At the r2SCAN level, Ba2IrZn2 in C2/m shows a calculated band gap of 0.00 eV.
According to r2SCAN, Ba₃CeNp₂O₉ in P3̄m1 has a calculated band gap of 0.43 eV.
According to HSE06, C₁₀H₁₀Cu₂O₁₂ in P2₁/c has a calculated band gap of 3.74 eV.
At the r2SCAN+rVV10 level, C₁₀H₁₄CoN₂O₁₀P₂ in P2₁/c shows a calculated band gap of 1.61 eV.
According to r2SCAN, AlCo₃Ti₂ in Cmmm has a calculated band gap of 0.00 eV.
According to HSE06, KAsF6 in R-3 has a calculated band gap of 8.15 eV.
According to HSE06, C₇H₁₁CuI₂N₂ in C2/m has a calculated band gap of 2.67 eV.
At the HSE06 level, C₆H₁₂Li₂O₁₂S₂ in P1̄ shows a calculated band gap of 4.30 eV.
According to r2SCAN, Al₁₀MgRh₂ in Cmcm has a calculated band gap of 0.00 eV.
At the r2SCAN level, SrAg9Bi2 in R-3m shows a calculated band gap of 0.00 eV.
At the HSE06 level, BaBiLaO₄ in Imma shows a calculated band gap of 3.00 eV.
At the GW (G0W0 from r2SCAN) level, monoclinic silicon arsenide shows a calculated band gap of 1.76 eV. In the lab, it shows a band gap of 1.45 eV (powder, diffuse reflectance).